Simulation summary

Task: estimate the DFT (LDA) result for a (10-10)-oriented ZnPbSSe surface [P6$_{3}$mc] (10.2 Å film).
Answer: electron affinity 4.35 eV

Task: estimate the HSE06@PBE result for a film, in (001) orientation, of lithium bromide (about 14 Å thick, with Ag for the outermost Li).
Answer: calculated band gap 2.36 eV

Q: What does MACE-MPA-0+D3(BJ) (machine-learned potential) give for S$_\text{O}$ (site 4 of 4) in Zn$_{2}$MgO$_{3}$ [Pmm2] (1 in 24)?
A: The substitution energy is 2.70 eV.

Task: estimate the PBE0@PBE result for a (110)-oriented ordered Ga$_{0.5}$Al$_{0.5}$N surface [P4/mmm] (18.6 Å film).
Answer: electron affinity 2.80 eV

Q: What does DFT-PBE give for the (11-20) surface of η-Hf3N2 [R-3m] (8.0 Å film)?
A: The mean distance to the nearest neighbour is 2.152 Å, the distance between the film's outermost nuclei is 6.397 Å and the shortest distance between two atoms is 2.053 Å.

Q: What does DFT-PBEsol give for TaTiSi$_{2}$ [Immm] (under +1% of biaxial strain in the (010) plane (on the ordered crystal's own axes))?
A: The density of states within about 0.4 eV of the Fermi level is 0.515 states/eV per atom.

Q: What does DFT-PBEsol give for a (010)-oriented InLiF$_{4}$ surface [Pbcn] (5.9 Å film)?
A: The electron affinity is 4.58 eV.

Task: estimate the DFT-PBE result for Ga$_\text{Si}$ in A15 trichromium silicide (12.5% Ga).
Answer: lattice constant a 4.520 Å, mean distance from the doped site to its 12 nearest neighbours 2.555 Å and change in volume per atom 0.643 %

Task: estimate the SevenNet-l3i5+D3(BJ) (machine-learned potential) result for β-GaSe [P63/mmc].
Answer: volume 24.6 Å³ per atom
When it is measured, the volume is 24.24 Å³/atom (diffraction).

Q: What does rVV10 give for a freestanding sheet of ordered Sc$_{2}$Se$_{0.5}$Te$_{2.5}$ [Cm] (2 layers)?
A: The ionization energy is 5.38 eV.

Q: What does hybrid DFT (HSE06) give for LAH [P-43m]?
A: The calculated smallest direct gap is 6.572 eV.

Q: What does DFT-PBE give for a freestanding sheet of ordered Al$_{0.5}$Ga$_{0.5}$Cl$_{3}$?
A: The ionization energy is 7.88 eV.

Q: What does DFT (r2SCAN) give for L1₂-ordered Pt$_{3}$Ag?
A: The transverse speed of sound in a polycrystal is 1.922 km/s and the elastic Debye temperature is 257.6 K.

Task: estimate the rSCAN result for P$_\text{As}^{0}$ (next to 1 Al and 3 In) in ordered In$_{0.6}$Al$_{0.4}$P$_{0.2}$As$_{0.8}$ [Cm] (30-atom cell, from the pure elements) (remark: doubtful: it includes the strain energy of another functional's geometry).
Answer: formation energy -0.14 eV

Q: What does GLLB-SC give for a sheet of alpha-GeSe [Pnma] (1 layer)?
A: The calculated smallest direct gap is 1.883 eV.
In experiments on GeSe (Pnma), the smallest direct gap is 1.52 eV (nanostructure, 4 layers, diffuse reflectance).

Q: What does DFT-PBEsol give for a (001)-oriented Co$_{2}$Rh surface [Immm] (7.7 Å film)?
A: The surface energy is 2.63 J/m².